Ge1 Si4 Sn1 (P-3m1, no. 164) was studied in DFT-PBEsol, where its V/N equals 22.6 A^3/atom.
Within DFT-r2SCAN, Ag2 O6 P1 V1 (C2/m, no. 12) (+2% biaxial strain parallel to (100)) is found to have a V/N of 12.5 A^3/atom. Experimentally, unstrained Ag2 O6 P1 V1 (C2/m) has a volume of 12.33 Å³/atom (diffraction).
Al3 Co1 W2 (R-3m, no. 166) (-1.5% biaxial strain parallel to (0001)) was studied in PET-OMAD-S (machine-learned potential), where its V/N equals 13.2 A^3/atom.
ordered Ta0.25Nb0.75As0.25P0.75 (Cm, no. 8) (at 10 GPa) was studied in DFT-PBEsol, where its V/N equals 15.2 A^3/atom.
Within DFT-PBEsol, Hf4PbC2As (P-6m2) is found to have a V/N of 16.5 A^3/atom.
C14H12Cl6Si2 (P-1) (+1.5% biaxial strain in the (001) plane) was studied in rVV10, where its V/N equals 13.2 A^3/atom. Experimentally, unstrained C14H12Cl6Si2 (P-1) has a volume of 13.78 Å³/atom (293 K, diffraction).
Within DFT-PBEsol, Ga1 Ge1 K1 O4 (I-4, no. 82) (I-4 chemical order, 33% hetero-pairs) is found to have a V/N of 16.3 A^3/atom.
Co7Pt (P-6m2) was studied in DFT-PBEsol, where its V/N equals 11.0 A^3/atom.
CoCu3Al6 (P3m1) (-1% uniaxial strain along [1-100]) was studied in EAM (force field), where its V/N equals 15.8 A^3/atom.
Within DFT-HSE06, Ca4TiSiO8 (Cmmm) is found to have a V/N of 11.4 A^3/atom.
Within DFT-r2SCAN, Co2 Ni1 Pt6 (Fmmm, no. 69) is found to have a V/N of 14.0 A^3/atom.
Within SevenNet-0 (machine-learned potential), Pt1 Rh5 (P4/mmm, no. 123) is found to have a V/N of 14.5 A^3/atom.
Br1 Cd1 Cl1 F1 K1 (Pm, no. 6) (Pm chemical order, 43% hetero-pairs) was studied in DFT-PBEsol, where its V/N equals 26.7 A^3/atom.
Hf3 O8 V1 (Pm, no. 6) was studied in PET-OMat-S (machine-learned potential) (remark: doubtful), where its V/N equals 19.8 A^3/atom.
Within DFT-PBEsol, Cr1 Mg2 N3 (C2/c, no. 15) is found to have a V/N of 10.9 A^3/atom.
C14H24Sn2 (C2/m, no. 12) was studied in rVV10, where its V/N equals 10.5 A^3/atom.
Within DFT (LDA), La2 Mg2 N1 Sb2 (I4/mmm, no. 139) is found to have a V/N of 22.9 A^3/atom.
Within GFN1-xTB (tight binding), In4GaP4Bi (R3m) (-1% biaxial strain in the (0001) plane) is found to have a V/N of 27.8 A^3/atom.
Within DFT-PBEsol, alpha-NaCoO2 (uniaxial strain ∥ [1-100]: +0.5%) is found to have a V/N of 9.3 A^3/atom.
CoAg5 (Cmmm) was studied in DFT-PBEsol (remark: not the ground state), where its V/N equals 15.8 A^3/atom.
TaHf2Cr4Mo (Pmmm) was studied in N12, where its V/N equals 14.9 A^3/atom.
Within vdW-DF, Nb1 Re1 Se4 (Pm, no. 6) is found to have a V/N of 23.7 A^3/atom.
Within DFT-r2SCAN, Sr2InBi5 (I4/mmm) (started as Fmmm) is found to have a V/N of 31.9 A^3/atom.
Within HSE06+D3, C4H6O2 (Fdd2, no. 43) (at 4 GPa) is found to have a V/N of 7.7 A^3/atom.
Within DFT-PBEsol, C1 Mo1 N1 Ta1 (P3m1, no. 156) (-1% biaxial strain parallel to (0001)) is found to have a V/N of 10.4 A^3/atom.
Cu6PbO8 (Fm-3m) (at 6 GPa) was studied in optB88-vdW, where its V/N equals 13.1 A^3/atom.
Within DFT-PBEsol, Hg2 Mg1 S1 Te2 (I-4m2, no. 119) is found to have a V/N of 31.0 A^3/atom.
Within DFT-r2SCAN, InAl4P4As (Imm2) is found to have a V/N of 21.9 A^3/atom.
As2 Ba4 N1 P1 Zn2 (Pm, no. 6) was studied in SevenNet-l3i5 (machine-learned potential), where its V/N equals 30.0 A^3/atom.
Within DFT-PBEsol, Pb3 S2 Sn3 Te4 (P4mm, no. 99) is found to have a V/N of 30.0 A^3/atom.
Cu3Au-type Pt3Sn (uniaxial strain ∥ [111]: +1%) was studied in revTPSS, where its V/N equals 16.1 A^3/atom. Experiment gives unstrained Pt3Sn (Pm-3m) a volume of 16.00 Å³/atom (diffraction).
Within DFT-PBEsol, ScPd2Sb (Immm) is found to have a V/N of 17.3 A^3/atom.